Calculated properties

| Compound | Space group | System | Theory | Remark | Result | measured |
|---|---|---|---|---|---|---|
| Nb-Ta-Al compound NbTaAl₄ | #74 | - | PBE | - | density of states within about 0.4 eV of the Fermi level 0.408 states/eV per atom | - |
| Sc2InAl2N5 | C2/m | -0.5% biaxial strain in the (010) plane | PBEsol | - | lattice constant a 10.06 Å; lattice constant b 3.108 Å; lattice constant c 7.567 Å; density 5.300 g/cm³; mean distance to the nearest neighbour 2.091 Å; shortest distance from Sc to its first shell of neighbours 2.116 Å | - |
| La-Ni-Cu compound La₂Ni₅Cu₅ | #38 | -4.5% (001) biaxial strain, out-of-plane dimension fixed | PBE | - | computed band gap 0.00 eV | - |
| NaSSeTi | #25 | (001) in-plane biaxial strain of +2% | HSE06 | - | net moment 0.25 μB/atom | - |
| arsenic pentafluoride | #87 | P = 1 GPa | PBE+D3(BJ) | - | change in volume -6.633 % | - |
| Bi₃In₄P | #38 | - | LDA | - | volume 26.3 Å³/atom | - |
| titanium tungsten carbide TiWC | #156 | - | r2SCAN | - | elastic Debye temperature 498.0 K | - |
| hafnium titanium vanadium oxide HfTi₂VO₈ | #3 | (010) in-plane biaxial strain of -0.8% | MACE-MPA-0 (machine-learned potential) | - | volume 10.9 Å³/atom | - |
| fluorite-type ScH2 | Fm-3m | +3% biaxial strain in the (001) plane | LDA | - | density of states within about 0.2 eV of the Fermi level 0.241 states/eV per atom; mean Fermi velocity 5.501 10⁵ m/s; energy relative to the unstrained cell 7.783 meV/atom; mean in-plane stress, positive in tension 5.400 GPa | - |
| beryllium mercury zinc telluride BeHgZn₂Te₄ | #6 | (001) in-plane biaxial strain of +3% | PBEsol | - | computed band gap 0.66 eV | - |
| Hg₃S₂Te | #5 | ordered, space group P1, 13% unlike pairs | PBEsol0 | - | computed band gap 1.63 eV | - |
| W6AlSiC4 | P-6m2 | +2% uniaxial strain along [1-100] | PBEsol | - | density of states within about 0.4 eV of the Fermi level 0.595 states/eV per atom; energy relative to the unstrained cell 4.347 meV/atom; uniaxial stress, positive in tension 5.797 GPa | - |
| ZrPt2NiGe4 | Pm | - | PET-OMat-S (machine-learned potential) | without LO-TO splitting | top optical phonon 241 cm-1 | - |
| yttrium indium gallium oxide YInGa₂O₆ | #146 | - | MACE-MPA-0 (machine-learned potential) | without LO-TO splitting | top optical phonon 613 cm-1 | - |
| Bi2S3 | R-3m | -1.5% biaxial strain in the (0001) plane | optB88-vdW | without LO-TO splitting | top optical phonon 261 cm-1 | - |
| CuZrMoO6 | P42nm | - | SevenNet-0+D3(BJ) (machine-learned potential) | - | lowest optical phonon at the zone centre (negative if imaginary) -69.81 cm⁻¹ | - |
| copper chromium nickel oxide Cu₃Cr₂NiO₆ | #12 | - | PBE+U | - | net moment 0.58 μB/atom | - |
| hexagonal-diamond Ge | P63/mmc | +3.6% shear strain between [11-20] and [0001] | Tersoff (force field) | without LO-TO splitting | top optical phonon 337 cm-1 | unstrained Ge (4-layer polytype, P63/mmc): highest zone-centre phonon 299 cm⁻¹ (powder, Raman) |
| gallium selenide | #194 | (112̄0) in-plane biaxial strain of +2% | PBE | - | lattice constant a 3.882 Å; lattice constant c 6.903 Å; density 5.572 g/cm³; mean distance to the nearest neighbour 2.807 Å; shortest distance from Ga to its first shell of neighbours 2.807 Å; longest distance from Ga to its first shell of neighbours 2.830 Å | unstrained GaSe (hexagonal): density 5.03 g/cm³ (300 K) |
| NiAs-type magnesium telluride | - | +2% (101̄0) biaxial strain, out-of-plane dimension fixed | PBEsol | - | computed smallest direct gap 1.791 eV | unstrained MgTe (F-43m): band gap 3.6 eV |
| As₄Ba₈H₂O | #139 | uniaxial strain ε = +0.5% along [001] | PBEsol | - | energy relative to the unstrained cell 0.172 meV/atom; uniaxial stress, positive in tension 0.371 GPa | - |
| FeO₃P | #160 | - | PBE+U | - | largest spin moment on one atom 4.082 μB | - |
| MnFe2 | C2/m | - | PBEsol | doubtful | lattice constant a 4.263 Å; lattice constant b 2.430 Å; lattice constant c 5.997 Å; density 8.911 g/cm³; mean distance to the nearest neighbour 2.416 Å; β of the conventional cell 91.07 ° | - |
| HgSSeZn | #160 | uniaxial ε_[112̄0] = +2%, ε⊥ = 0 | PBEsol | - | mean distance to the nearest neighbour 2.416 Å; shortest distance from Zn to its first shell of neighbours 2.317 Å; longest distance from Zn to its first shell of neighbours 2.498 Å | - |
| LaIrGe3 | I4mm | at 2 GPa | PBE | - | density of states within about 0.2 eV of the Fermi level 0.314 states/eV per atom | - |
| B3 beryllium sulfide | - | uniaxial strain ε = -1% along [001] | GW (G0W0 from LDA) | - | computed smallest direct gap 7.166 eV | - |
| As₂O₈SiW | #6 | - | rev-vdW-DF2 | - | volume 14.8 Å³/atom | - |
| Al₂N₄NbO₂Ta | #1 | (001) in-plane biaxial strain of +2% | SevenNet-l3i5+D3(BJ) (machine-learned potential) | - | energy relative to the unstrained cell 5.671 meV/atom; mean in-plane stress, positive in tension 2.813 GPa | - |
| ReS₂Se₂W | #187 | - | vdW-DF | - | density of states within about 0.2 eV of the Fermi level 0.507 states/eV per atom; largest spin moment on one atom 0.000 μB | - |
| GeSb₂Se₂Te₂ | - | ultrathin sheet, uniaxial strain of +1.5% parallel to the shortest primitive vector | r2SCAN+SOC | doubtful | electron affinity 5.85 eV | - |
| tetragonal PTO | #99 | (001) in-plane biaxial strain of -1% | PBEsol | - | lattice constant a 3.836 Å; density 7.879 g/cm³; mean distance to the nearest neighbour 1.988 Å; shortest distance from Pb to its first shell of neighbours 2.490 Å; longest distance from Pb to its first shell of neighbours 2.774 Å; strain normal to the (001) plane 3.596 % | unstrained PbTiO3 (P4mm): a = 3.896 Å (perovskite cell, c/a 1.063); unstrained PbTiO3 (macedonite, tetragonal perovskite, P4mm): density 7.82 g/cm³ |
| zinc manganese telluride ZnMnTe₂ | #47 | +2.25% (010) biaxial strain, out-of-plane dimension fixed | PBE | - | density of states within about 0.4 eV of the Fermi level 0.284 states/eV per atom; largest spin moment on one atom 4.073 μB | - |